Simulation summary

[r2SCAN] TiMoFe2As4 in Pm, fixed CrMoFe2As4 cell: net magnetization = 0.68 μ_B/atom
[HSE06] HfNi6Zn in P-6m2: net magnetization = 0.21 μ_B/atom
[MS-B86bl] FeCo7 in Fm-3m: net magnetization = 1.87 μ_B/atom
[r2SCAN-L] L21 Co2MnGa: net magnetization = 1.04 μ_B/atom [measured: saturation moment per atom 1.012 μB (L21 full Heusler (Cu2MnAl type), magnetometry)]
[r2SCAN] Nb2MnIr3 in Cmmm, 120-degree spiral spin configuration: net magnetization = 0.00 μ_B/atom
[HSE06] MnFe2Si in Fm-3m, +2% biaxial strain in the (001) plane, other dimensions held: net magnetization = 1.95 μ_B/atom [measured: unstrained MnFe2Si (L21, Fm-3m): saturation moment per atom 0.44 μB (spontaneous magnetisation at 4.2 or 5 K)]
[PBEsol] Fe3Co3PdNi5 in Pmm2, under an applied pressure of 12 GPa: net magnetization = 1.36 μ_B/atom
[PBEsol] CoP2O6 in P-31m (remark: not the ground state): net magnetization = 0.33 μ_B/atom
[WC] SrNiMnGe2 in I-4m2: net magnetization = 0.56 μ_B/atom
[r2SCAN] Fe3C in R-3c: net magnetization = 1.74 μ_B/atom [measured: Fe3C (cementite, Pnma): saturation moment per atom 1.2 μB (291 K, average per Fe atom at 18 C)]
[rev-vdW-DF2] MnSe2 in R-3m, fixed MnS2 cell: net magnetization = 0.77 μ_B/atom [measured: MnSe2 (P-3m1): saturation moment per atom 1.3 μB (monolayer, film, approximate, MBE-grown on GaSe-seeded GaAs)]
[LDA] RuAg4Cu5 in P3m1: net magnetization = 0.00 μ_B/atom
[PBEsol] FeCo3N in Pm-3m: net magnetization = 1.46 μ_B/atom
[PBEsol] Mn2FeSi in I4/mmm (remark: doubtful): net magnetization = 0.50 μ_B/atom
[HSE06] AuNiF6 in P-3: net magnetization = 0.12 μ_B/atom
[PBEsol] Ti2ScN in P63/mmc, on the lattice of Zr2ScN: net magnetization = 0.23 μ_B/atom
[TPSSh] Sc2MnTeO8 in Cmmm, AFM, alternating (110) planes: net magnetization = 0.00 μ_B/atom
[PBEsol] FeBi2F8 in C2/m: net magnetization = 0.36 μ_B/atom
[SOGGA] Fe12GaGe3 in Imm2, AFM, alternating (010) planes: net magnetization = 0.00 μ_B/atom
[WC] Pd2Ni in I4/mmm, spins ferromagnetic: net magnetization = 0.49 μ_B/atom
[r2SCAN-L] MnIn2SnO6 in R3: net magnetization = 0.50 μ_B/atom
[LDA] MnFePtNi in Pmmm, at 1.5 GPa: net magnetization = 0.00 μ_B/atom
[r2SCAN] weberite Na2NiCrF7, -1.5% isotropic strain within the (001) plane: net magnetization = 0.45 μ_B/atom
[PBEsol] D03 Fe3Si, [111] axis strained uniaxially by -1.5%: net magnetization = 1.16 μ_B/atom [measured: unstrained Fe3Si (D0_3, Fm-3m): saturation moment per atom 1.27 μB (6.5 K, bulk, prepared at 800 C)]